orthorhombic ordered In₀.₄Al₀.₆P₀.₈As₀.₂ in #44, (100) surface plane, 8.0 Å film
functional: HSE06@PBE
computed band gap: 2.05 eV

akimotoite (MgSiO3) in R-3, (11-20) surface, 9.4 Å film
functional: PBE+D3
ionization energy: 6.71 eV

orthorhombic MgMoO₄ in #63
functional: r2SCAN
computed band gap: 4.28 eV
experiment: MgMoO4 (C2/m): band gap 4.97 eV (single crystal, optical absorption edge)

rhombohedral ordered Sn₀.₅Ge₀.₅S₀.₅Te₀.₅ in #160, (11-20) surface plane, 8.2 Å film
functional: HSE06@PBE
computed band gap: 1.10 eV

rhombohedral ScAl₃O₆ in #146, point defect V(Sc)⁰, 40-atom cell, from the pure elements
functional: PBEsol
formation energy E_f: 12.92 eV

orthorhombic TiCoNi₂Al₂ in #38, (010) surface plane, 8.1 Å film
functional: PBEsol
surface energy σ: 2.00 J m-2

trigonal ordered W₀.₅Mo₀.₅SeTe in #156, point defect As(Se) (next to 3 W), 25% As
functional: rev-vdW-DF2
computed energy gap between occupied and unoccupied states: 0.000 eV

VW2Si6 in Immm, (001) surface, 19.0 Å film
functional: PBEsol
vacuum work function: 4.91 eV

InN in F-43m, (110) surface, 7.1 Å film
functional: PBE
ionization energy: 5.26 eV

Li2SrHfGe2 in P-62m, Bi substituting for Ge (next to 6 Li), 1 in 12
functional: PET-OMat-S (machine-learned potential)
energy of substitution: 0.19 eV

trigonal TaSiC₂ in #156
functional: PBE
a-axis length: 3.238 Å
c-axis lattice parameter: 10.96 Å

trigonal InGa₂As₂Bi in #156, (11-20) surface plane, 8.6 Å film
functional: PBEsol
CBM depth below vacuum: 3.91 eV

Sc2Ta2GaAs in F222, (110) surface, 4.5 Å film
functional: r²SCAN+D3(BJ)
remark: doubtful: it includes the strain energy of another functional's geometry
surface energy σ: 1.97 J m-2

tetragonal HfSiS in #129
functional: PBEsol
volume: 16.3 Å3/atom
experiment: volume 16.52 Å³/atom (diffraction)

δ′-Ti₂N in #141, (001) surface plane, 4.4 Å film
functional: PBE
surface energy σ: 1.75 J m-2

beta-GaN, (110) surface plane, 4.8 Å film
functional: PBEsol
ionization energy: 5.62 eV
experiment: GaN (P63mc): ionisation energy 7.5 eV (p-type; sum of electron affinity and band gap)